Formula & Space group & Case & Method & Remark & Result & measured \\
\hline
Ni$_{9}$RuCu$_{2}$ & #164 & - & r2SCAN & - & bulk modulus B 212 GPa & - \\
TiNi$_{15}$Si$_{4}$ & #123 & - & r2SCAN & - & formation enthalpy -0.44 eV per atom & - \\
ordered Cd$_{0.5}$Zn$_{0.5}$Se$_{0.5}$S$_{0.5}$ & #33 & - & the study of doping limits (r2SCAN, against HSE06's band edges) & - & p-type doping limit relative to the valence band maximum -0.31 eV; n-type doping limit below the conduction band minimum -0.45 eV; larger of the n-type and p-type doping limits -0.31 eV & - \\
Ti$_{4}$Ta$_{2}$Sn$_{3}$C$_{4}$ & #187 & (0001) slab & r2SCAN & - & specific surface energy 0.57 J/m² & - \\
TiNbO$_{3}$(PO$_{4}$) & #1 & - & r2SCAN & - & V/N 11.4 Å^3/atom & - \\
BaPtAu$_{4}$ & #187 & (11$\bar{2}$0) slab & r2SCAN & - & specific surface energy 0.95 J/m² & - \\
Ta13O33 & P2/m & - & r2SCAN & - & ρ 8.45 g/cc; energy above the lowest-energy combination of other phases 48 meV/atom; E$_{coh}$ 7.30 eV per atom; electronic density of states at the Fermi level N(E$_{F}$) 0.17 per eV per atom & - \\
Ruddlesden–Popper BaLa$_{2}$In$_{2}$O$_{7}$ & - & (001) slab & r2SCAN & - & specific surface energy 0.97 J/m² & - \\
Ac$_{2}$SiCl$_{2}$ & #164 & - & r2SCAN+rVV10 & - & formation enthalpy -1.91 eV per atom & - \\
Mg$_{3}$Pt & #221 & (111) slab & r2SCAN & - & specific surface energy 0.95 J/m² & - \\
KLa(O$_{2}$)$_{2}$ & #12 & - & r2SCAN+rVV10 & - & ρ 4.57 g/cc; energy above the lowest-energy combination of other phases 57 meV/atom; E$_{coh}$ 4.78 eV per atom & - \\
PaPd5Hg2 & P4/mmm & - & r2SCAN & - & V/N 17.6 Å^3/atom & - \\
Bi3Sb5O12 & I-43m & - & a learned potential, on slabs that it relaxed and DFT didn't & - & weighted surface energy ⟨γ⟩ from the Wulff construction (slabs optimised with an ML potential, not with DFT) 0.54 J/m²; Wulff area fraction of the main facet family from slabs relaxed with a machine-learning potential but not with DFT 46 %; flatness of the Wulff construction from slabs optimized with a machine-learned interatomic potential and not with DFT 1; Wulff shape elongation (MLIP-relaxed slabs, no DFT relaxation) 1; sphericity Ψ of the Wulff construction from slabs optimized with a machine-learned interatomic potential and not with DFT 0.95 & - \\
silicon dioxide & #139 & - & r2SCAN & with most of the surface rearranged & average surface energy of the equilibrium crystal shape 0.77 J/m²; Wulff area ratio A$_{hkl}$/A$_{total}$ for the dominant form 77 %; Wulff shape flatness 1; equilibrium crystal shape (ECS) elongation 1.78; energy of formation of a 5 nm nanocrystal -2.856 eV per atom & SiO2 (amorphous): mean surface energy 0.26 J/m² (296 K, total surface energy, anhydrous, heat of solution) \\
yttrium sesquisulfide & #70 & - & HSE06 & - & calculated smallest valence-to-conduction band separation at the same k-point 2.74 eV & Y2S3 (monoclinic, P21/m): band gap 2.58 eV \\
sodium dititanate & #12 & - & HSE06 & - & calculated smallest valence-to-conduction band separation at the same k-point 5.11 eV; ρ 2.99 g/cc; energy above the lowest-energy combination of other phases 30 meV/atom & Na2Ti2O5 (orthorhombic): density 3.42 g/cm³ \\
Os$_{2}$B$_{3}$ & #194 & - & r2SCAN & - & bulk modulus B 356 GPa & bulk modulus 402 GPa (295 K, energy-dispersive XRD in a Paris-Edinburgh cell to 5.4 GPa) \\
Ti$_{8}$IrPt$_{7}$Ge$_{8}$ & #44 & - & r2SCAN & - & V/N 17.3 Å^3/atom & - \\
Li$_{2}$AlNbO$_{4}$ & #194 & - & HSE06 & - & calculated bandgap energy 2.78 eV & - \\
Mg2ZnBeTe4 & Pc & - & r2SCAN+rVV10, without spin-orbit coupling, over all directions & - & conduction-band effective mass 0.57 m_0 & - \\
La$_{3}$CuON$_{2}$ & #123 & - & r2SCAN & - & surface energy of the most stable facet and termination 0.79 J/m²; WF of the most easily formed facet in its most stable termination 2.61 eV & - \\
Pt$_{2}$GaGe$_{3}$ & #224 & - & r2SCAN & - & total magnetic moment per atom 0.00 Bohr magnetons per atom & - \\
Hf2MnIr & Amm2 & - & r2SCAN & - & V/N 17.9 Å^3/atom & - \\
Sr$_{9}$Lu$_{3}$ScGa$_{2}$O$_{18}$ & #165 & - & r2SCAN & - & formation enthalpy -3.11 eV per atom & - \\
Ba$_{32}$Ga$_{12}$O & #2 & - & r2SCAN+rVV10 & - & formation enthalpy -0.38 eV per atom & - \\
K$_{2}$PbSnBr$_{2}$Cl$_{4}$ & #14 & (211) slab & r2SCAN+rVV10 & - & specific surface energy 0.23 J/m² & - \\
lanthanum lutetium oxide & #161 & - & r2SCAN & - & formation enthalpy -3.76 eV per atom & - \\
MgSc$_{2}$NbN$_{4}$ & #65 & dilute Cu impurity & r2SCAN & - & E$_{sol}$(Cu) 1.53 eV; E$_{sol}$(Cu) at the solubility limit 1.53 eV; lattice volume change per dissolved copper atom 1.6 Å3; change in heat of solution ΔH$_{sol}$ on going from the elemental reference to saturation 0.00 eV & - \\
NbVO$_{5}$ & #62 & - & HSE06 & - & calculated smallest valence-to-conduction band separation at the same k-point 3.94 eV & - \\
Ag$_{2}$BeSiSe$_{4}$ & #82 & (110) slab & r2SCAN+rVV10 & - & electron affinity at the semilocal level 3.78 eV; semilocal IP 5.68 eV & - \\
AcCo2Al9 & P6/mmm & (21-31) surface, no spin & r2SCAN & - & specific surface energy 1.44 J/m² & - \\
Ca$_{7}$Cu$_{8}$ZnO$_{16}$ & #99 & - & HSE06 & - & site magnetic moment (max.) 0.65 μB; magnetization 0.00 T & - \\